First-principles data

Calculations on the Nb_{Mo}× defect in NbVMo₈Si₆ (C2) (32-atom supercell, elemental reference states) with optB86b-vdW (remark: doubtful: it includes the strain energy of another functional's geometry) yield a formation energy of -0.38 eV.

With DFT (r2SCAN), we obtain for the Al_{B} defect in W₂B (I4/mcm) (site fraction 1/8) a lattice constant a of 5.631 Å, a lattice constant c of 4.776 Å, a mean distance from the doped site to its 10 nearest neighbours of 2.461 Å and a change in volume per atom of 2.917 %.

With PBEsol+U, we obtain for the (100) surface of ScInCrF6 (C2) (8.7 Å film) an electron affinity of 2.86 eV.

With DFT (PBEsol), we obtain for AlIn2B3P3Sb3 (P31m) a bulk modulus of 82 GPa.

With PET-OMat-S (machine-learned potential), we obtain for Pt4Au3 (R-3m) a bulk modulus of 190 GPa.

Calculations on a film with its surfaces parallel to the (110) planes of BeSnSb₂ (about 11 Å thick, orientation given in the ordered crystal's axes, with phosphorus in place of the outermost antimony) with DFT (PBEsol) yield an ionization energy of 4.81 eV.

With r2SCAN+D3(BJ), we obtain for Ca₄SO₃Cl₄ (C2) a formation energy of -2.40 eV/atom.

With DFT (r2SCAN), we obtain for the (001) surface of Ni4S (P-421c) (5.0 Å film) a density of states within about 0.2 eV of the Fermi level of 1.249 states/eV per atom.

With hybrid DFT (HSE06), we obtain for a (1 0 0)-oriented surface of SrZn₂GeSi (I4mm) (4.3 Å thick film) a density of states within about 0.2 eV of the Fermi level of 0.214 states/eV per atom.

Calculations on a neutral Fe-on-Pt antisite (site 4 of 5) in FePt12In3 (P4/mmm) (32-atom cell) with DFT (r2SCAN) yield a density of states within about 0.4 eV of the Fermi level of 0.595 states/eV per atom, a spin polarisation near the Fermi level of -4.36 %, a net spin moment of the cell of 13.36 μB and a largest spin moment on one atom of 3.569 μB.

With DFT (r2SCAN), we obtain for a (0 1 0)-oriented surface of Sc₆As₅Se (C2/m) (11.5 Å thick film) a density of states within about 0.2 eV of the Fermi level of 0.309 states/eV per atom.

With mBEEF, we obtain for a two-dimensional crystal of ordered ZrS₁.₅Se₀.₅ (Pmn2₁) (2 layers thick) (remark: doubtful) an electron affinity of 5.45 eV.

With hybrid DFT (HSE06), we obtain for Bi₃Te₄ (Cmmm) a theoretical band gap of 0.00 eV.

Calculations on a (10-10)-oriented surface of Ca₃PdIn₃Ge₂ (P-62m) (18.9 Å thick film) with optB88-vdW (remark: doubtful: it includes the strain energy of another functional's geometry) yield a surface energy of 0.92 J/m2.

Calculations on the S_{N} defect (site 1 of 2) in Sc₄GaN₃ (P6₃/mmc) (4.17% S-doped) with DFT (r2SCAN) yield a lattice constant a of 3.220 Å, a lattice constant c of 24.46 Å, a mean distance from the doped site to its 6 nearest neighbours of 2.398 Å and a change in volume per atom of 1.472 %.

With WC, we obtain for the Se_{I} defect in AgFeI₄ (I-4) (12.5% Se-doped) (remark: not the ground state) a net spin moment of the cell of 8.975 μB and a largest spin moment on one atom of 3.369 μB.

With hybrid DFT (HSE06), we obtain for the (10-10) surface of CsKNa2Te2 (P-3m1) (4.6 Å film) a mean distance to the nearest neighbour of 3.132 Å, a distance between the film's outermost nuclei of 3.605 Å and a shortest distance between two atoms of 2.938 Å.

With DFT (LDA), we obtain for a (1 0 0)-oriented surface of KLiS (P4/nmm) (12.8 Å thick film) (remark: doubtful: it includes the strain energy of another functional's geometry) a surface energy of 0.61 J/m2.

With r2SCAN+D3(BJ), we obtain for the Se_{Pt}× defect (site 3 of 4) in ordered PtSe₁.₅Te₀.₅ (P3m1) (cell size N_atoms = 36) a mean outward shift of the defect site's first shell of neighbours of 0.144 Å and a largest shift of a host atom of 0.226 Å.

With SOGGA, we obtain for a (0 1 0)-oriented surface of ScHf₂Zr₃N₆ (C2/m) (4.8 Å thick film) a theoretical band gap of 0.00 eV.

Calculations on a (1 0 0)-oriented surface of CsKS (P4/nmm) (15.1 Å thick film) with MVS yield an ionization energy of 3.10 eV.

Calculations on LiC2HO2 (P-1) with DFT (LDA) yield a theoretical band gap of 3.00 eV.

Calculations on Ba₅SrLu₄O₁₀Te₂ (I4mm) with MACE-MPA-0 (machine-learned potential) yield a formation energy of -3.05 eV/atom.

Calculations on the (001) surface of YCo4Sn6 (I-42m) (13.9 Å film) with DFT (LDA) (remark: doubtful: it includes the strain energy of another functional's geometry) yield a surface energy of 1.29 J/m2.

With GAM, we obtain for the V_{Ni}× defect (site 2 of 3) in Ni₅Ga₆ (C2/m) (cell size N_atoms = 33) a density of states within about 0.4 eV of the Fermi level of 0.415 states/eV per atom.

With optB88-vdW, we obtain for a (10-10)-oriented surface of Sc₄RhPd₂Ag (R-3m) (6.7 Å thick film) a density of states within about 0.2 eV of the Fermi level of 0.845 states/eV per atom.

With TM, we obtain for the Zrᵢ× defect in Zr₂NiAl₈ (P4/mmm) (cell size N_atoms = 44) a density of states within about 0.4 eV of the Fermi level of 0.388 states/eV per atom.

With hybrid DFT (HSE06), we obtain for the Al_{Pb} defect (site 2 of 2) in ordered PbSe₀.₅Te₀.₅ (C2/m) (site fraction 1/18) (remark: doubtful: the cells may differ in a second way, such as a distortion that only some of them made, so their differences needn't come from the stated change) a theoretical widest gap near the Fermi level of 1.159 eV. As measured, undoped PbSe0.5Te0.5 (alloy, Fm-3m) has a band gap of 0.3 eV (300 K, optical gap).

With DFT (LDA), we obtain for the V_{Zn}× defect (site 1 of 3) in Au₄Zn₃In (P4/mmm) (cell size N_atoms = 32) (remark: doubtful) a density of states within about 0.4 eV of the Fermi level of 0.279 states/eV per atom.

Calculations on the Ni_{Ir} defect (site 2 of 3) in CrIr₅ (P4/mmm) (site fraction 1/45) with DFT (r2SCAN) yield a density of states within about 0.4 eV of the Fermi level of 0.905 states/eV per atom.

Calculations on Cs₅CuSb₂ (R-3m) with HSE03 yield a theoretical smallest direct gap of 1.663 eV.

Calculations on the (100) surface of NbSiC2 (Pmn21) (9.5 Å film) with hybrid DFT (HSE06) yield a density of states within about 0.2 eV of the Fermi level of 0.183 states/eV per atom.